According to EAM (force field), W₂Ni (space group Fm-3m) has a G_H of 40.31 GPa, an E_VRH of 113.1 GPa, a second-order elastic constant C11 of 252.5 GPa, a second-order elastic constant C12 of 165.0 GPa, a second-order elastic constant C44 of 38.16 GPa and a VRH Poisson's ratio of 0.403.

According to EAM (force field), CoPtAl2 (space group P3m1) (remark: doubtful: it relaxed to a cell whose proportions differ from the given one's by over 8%) has a G_H of 44.01 GPa, an E_VRH of 118.2 GPa, a second-order elastic constant C11 of 218.3 GPa, a second-order elastic constant C12 of 118.6 GPa, a second-order elastic constant C13 of 85.97 GPa and a second-order elastic constant C33 of 148.3 GPa.

According to PET-MAD-S 1.6 (machine-learned potential), KTiPBr₂ (space group P-6m2) (keeping the KHfPBr₂ lattice) has a G_H of 10.17 GPa, an E_VRH of 27.25 GPa, a second-order elastic constant C11 of 40.81 GPa, a second-order elastic constant C12 of 34.54 GPa, a second-order elastic constant C13 of 11.53 GPa and a second-order elastic constant C33 of 58.00 GPa.

At the PET-MAD-S 1.6 (machine-learned potential) level, In₄V₂O₇ (space group P-3m1) shows a G_H of 12.13 GPa, an E_VRH of 33.17 GPa, a second-order elastic constant C11 of 67.11 GPa, a second-order elastic constant C12 of 43.27 GPa, a second-order elastic constant C13 of 26.84 GPa and a second-order elastic constant C33 of 54.22 GPa.

According to PET-OMat-S (machine-learned potential), Cu₂ZnZrS₄ (space group I-4) has a G_H of 20.02 GPa, an E_VRH of 55.09 GPa, a second-order elastic constant C11 of 90.24 GPa, a second-order elastic constant C12 of 63.98 GPa, a second-order elastic constant C13 of 65.76 GPa and a second-order elastic constant C33 of 93.42 GPa.

Experimentally, Si (Fd-3m) has a shear modulus of 64.1 GPa, a Young's modulus of 160 GPa (diamond), a Poisson's ratio of 0.279 and a Knoop hardness of 1150 kgf/mm² (cubic, 298 K). At the GFN1-xTB (tight binding) level, diamond cubic elemental silicon (space group Fd-3m) shows a G_H of 47.10 GPa, an E_VRH of 119.0 GPa, an energy relative to the lonsdaleite phase of -17.63 meV per atom, a VRH Poisson's ratio of 0.264 and a calculated Vickers hardness (empirical relation) of 7.112 GPa.

According to rigid-ion Morse (force field), ordered MgGe₀.₅Si₀.₅O₃ (space group R3) has a G_H of 88.34 GPa, an E_VRH of 230.1 GPa, a second-order elastic constant C11 of 382.2 GPa, a second-order elastic constant C12 of 158.6 GPa, a second-order elastic constant C13 of 88.73 GPa and a second-order elastic constant C33 of 327.3 GPa.

At the rVV10 level, YGe₂SbTe₅ (space group P3m1) (keeping the ScGe₂SbTe₅ lattice) shows a G_H of 27.86 GPa, an E_VRH of 70.06 GPa, a second-order elastic constant C11 of 86.31 GPa, a second-order elastic constant C12 of 23.56 GPa and a second-order elastic constant C13 of 33.90 GPa.

At the PET-OMat-S (machine-learned potential) level, θ-Ga₂Cu (space group P4/mmm) shows a G_H of 18.38 GPa, an E_VRH of 50.83 GPa, a second-order elastic constant C11 of 107.5 GPa, a second-order elastic constant C12 of 35.20 GPa, a second-order elastic constant C13 of 68.65 GPa and a second-order elastic constant C33 of 98.93 GPa.

According to EAM (force field), Fe₃Ni (space group Pm-3m) (keeping the Fe₃Pt lattice) has a G_H of 36.15 GPa, an E_VRH of 97.83 GPa, a second-order elastic constant C11 of 124.7 GPa, a second-order elastic constant C12 of 104.2 GPa, a second-order elastic constant C44 of 77.89 GPa and a VRH Poisson's ratio of 0.353.

At the DFT-PBEsol level, Cd3Hg3Zn2Se8 (space group Cmm2) shows a G_H of 17.03 GPa, an E_VRH of 46.28 GPa, a VRH Poisson's ratio of 0.359, a longitudinal wave velocity of the polycrystalline aggregate of 3.425 km s⁻¹, a polycrystalline transverse sound velocity of 1.608 km s⁻¹ and a Debye temperature from elastic wave velocities of 180.1 K.

At the PET-OMat-S (machine-learned potential) level, Co₃GaSnS₂ (space group R-3m) shows a G_H of 64.44 GPa, an E_VRH of 161.3 GPa, a second-order elastic constant C11 of 207.2 GPa, a second-order elastic constant C12 of 64.01 GPa, a second-order elastic constant C13 of 55.52 GPa and a second-order elastic constant C33 of 210.3 GPa.

As measured, CsCdBr3 (P63/mmc) has a shear modulus of 4.5 GPa (G44 = G55, approximate). At the PBEsol+D3 level, cubic cesium cadmium tribromide shows a G_H of 16.34 GPa, an E_VRH of 42.28 GPa, a second-order elastic constant C11 of 61.84 GPa, a second-order elastic constant C12 of 20.33 GPa and a second-order elastic constant C44 of 13.91 GPa.

When GaSb (F-43m) is measured, the shear modulus is 35.4 GPa (zincblende, isotropic polycrystal average), the Young's modulus is 76 GPa (cubic, 298 K), the C11 is 88.34 GPa (cubic), the C12 is 40.23 GPa (single crystal, 300 K) and the C44 is 43.3 GPa (single crystal, 298 K, adiabatic). According to DFT-r2SCAN, zinc-blende gallium(III) antimonide (space group F-43m) has a G_H of 31.88 GPa, an E_VRH of 79.45 GPa, a second-order elastic constant C11 of 83.50 GPa, a second-order elastic constant C12 of 36.41 GPa and a second-order elastic constant C44 of 39.06 GPa.

According to DFT-PBEsol, ordered Cd₀.₅Hg₀.₅S (space group P-4m2) has a G_H of 16.60 GPa, an E_VRH of 45.64 GPa, a second-order elastic constant C11 of 89.66 GPa, a second-order elastic constant C12 of 38.82 GPa and a second-order elastic constant C13 of 54.74 GPa.

At the PET-OMat-S (machine-learned potential) level, MnFeAu₂ (space group Pmmm) (remark: doubtful: it relaxed to a cell whose proportions differ from the given one's by over 8%) shows a G_H of 38.24 GPa, an E_VRH of 104.0 GPa and a max. Γ phonon freq. (computed cell) of 214.5 1/cm.

When CrSi2 (P6222) is measured, the shear modulus is 153.3 GPa (single crystal), the Young's modulus is 354.6 GPa (single crystal), the C11 is 372.2 GPa (single crystal), the C12 is 45.3 GPa (single crystal) and the C13 is 82.6 GPa (single crystal). At the PW91 level, C40 chromium disilicide shows a G_H of 152.8 GPa, an E_VRH of 363.4 GPa, a second-order elastic constant C11 of 393.3 GPa, a second-order elastic constant C12 of 68.37 GPa and a second-order elastic constant C13 of 107.6 GPa.

According to SevenNet-0 (machine-learned potential), Na₂MnZnAs₂ (space group P-4m2) has a G_H of 12.24 GPa, an E_VRH of 31.82 GPa and a max. Γ phonon freq. (computed cell) of 168.8 1/cm.

According to PET-OMat-S (machine-learned potential), TaCu (space group P-6m2) has a G_H of 29.80 GPa, an E_VRH of 84.19 GPa, a second-order elastic constant C11 of 206.5 GPa, a second-order elastic constant C12 of 192.8 GPa, a second-order elastic constant C13 of 91.73 GPa and a second-order elastic constant C33 of 282.7 GPa.

According to PET-MAD-S 1.6 (machine-learned potential), SnAlS2F (space group P4/mmm) has a G_H of 64.96 GPa, an E_VRH of 159.2 GPa, a second-order elastic constant C11 of 184.2 GPa, a second-order elastic constant C12 of 70.86 GPa, a second-order elastic constant C13 of 36.52 GPa and a second-order elastic constant C33 of 213.9 GPa.

According to PET-MAD-S 1.6 (machine-learned potential), ordered AgSn₀.₅Si₀.₅ (space group Pmn2₁) has a G_H of 12.63 GPa, an E_VRH of 35.75 GPa, a VRH Poisson's ratio of 0.415, a longitudinal wave velocity of the polycrystalline aggregate of 3.390 km s⁻¹, a polycrystalline transverse sound velocity of 1.293 km s⁻¹ and a Debye temperature from elastic wave velocities of 161.1 K.

According to SevenNet-l3i5 (machine-learned potential), ordered Hf₀.₂₅Zr₀.₇₅O₂ (space group P1) has a G_H of 83.09 GPa, an E_VRH of 216.0 GPa, a VRH Poisson's ratio of 0.300, a longitudinal wave velocity of the polycrystalline aggregate of 6.617 km s⁻¹, a polycrystalline transverse sound velocity of 3.539 km s⁻¹ and a Debye temperature from elastic wave velocities of 512.6 K.

At the DFT (LDA) level, WSSe (space group P-3m1) shows a G_H of 38.56 GPa, an E_VRH of 96.01 GPa, a second-order elastic constant C11 of 231.4 GPa, a second-order elastic constant C12 of 54.51 GPa and a second-order elastic constant C13 of 22.61 GPa.

According to MACE-MPA-0 (machine-learned potential), caesium dihydrogen arsenate (space group P2₁) has a G_H of 6.27 GPa, an E_VRH of 16.62 GPa, a VRH Poisson's ratio of 0.325, a longitudinal wave velocity of the polycrystalline aggregate of 2.695 km s⁻¹, a polycrystalline transverse sound velocity of 1.372 km s⁻¹ and a Debye temperature from elastic wave velocities of 177.8 K.

According to PET-OMat-S (machine-learned potential), Co₅AgNi₄ (space group P3m1) has a G_H of 73.85 GPa, an E_VRH of 194.7 GPa, a second-order elastic constant C11 of 303.5 GPa, a second-order elastic constant C12 of 144.0 GPa, a second-order elastic constant C13 of 99.97 GPa and a second-order elastic constant C33 of 316.0 GPa.

According to PET-OMat-S (machine-learned potential), Hf₂ZrCN₂ (space group C2) (chemically ordered, C2) has a G_H of 151.6 GPa, an E_VRH of 375.4 GPa, a max. Γ phonon freq. (computed cell) of 617.4 1/cm and a ΔE vs. Imm2 order of -0.612 meV per atom.

At the PET-OMAD-S+D3(BJ) (machine-learned potential) level, ZrSi₇C₈ (space group Pm) shows a G_H of 121.2 GPa, an E_VRH of 303.3 GPa, a VRH Poisson's ratio of 0.251, a longitudinal wave velocity of the polycrystalline aggregate of 9.960 km s⁻¹, a polycrystalline transverse sound velocity of 5.741 km s⁻¹ and a Debye temperature from elastic wave velocities of 857.6 K.

At the SevenNet-l3i5 (machine-learned potential) level, VTa₂Si₆ (space group Fmmm) shows a G_H of 78.41 GPa and an E_VRH of 211.5 GPa.

According to PET-MAD-S 1.6 (machine-learned potential), ScGaAl₄N₆ (space group Cm) has a G_H of 100.1 GPa, an E_VRH of 254.8 GPa, a VRH Poisson's ratio of 0.272, a longitudinal wave velocity of the polycrystalline aggregate of 9.192 km s⁻¹, a polycrystalline transverse sound velocity of 5.141 km s⁻¹ and a Debye temperature from elastic wave velocities of 761.4 K.

According to EAM (force field), CoNi₂Al (space group R-3m) (remark: doubtful: it relaxed to a cell whose proportions differ from the given one's by over 8%) has a G_H of 42.08 GPa, an E_VRH of 112.0 GPa, a second-order elastic constant C11 of 188.8 GPa, a second-order elastic constant C12 of 84.83 GPa, a second-order elastic constant C13 of 61.81 GPa and a second-order elastic constant C33 of 198.2 GPa.

According to MACE-MPA-0 (machine-learned potential), La₂BiInO₆ (space group P-6m2) has a G_H of 40.08 GPa, an E_VRH of 107.3 GPa, a second-order elastic constant C11 of 170.5 GPa, a second-order elastic constant C12 of 102.1 GPa, a second-order elastic constant C13 of 79.59 GPa and a second-order elastic constant C33 of 146.0 GPa.

At the GFN1-xTB (tight binding) level, ordered Sn₀.₃Ge₀.₇ (space group R3m) shows a G_H of 24.11 GPa, an E_VRH of 64.34 GPa, a second-order elastic constant C11 of 95.81 GPa, a second-order elastic constant C12 of 50.61 GPa, a second-order elastic constant C13 of 44.75 GPa and a second-order elastic constant C33 of 111.8 GPa.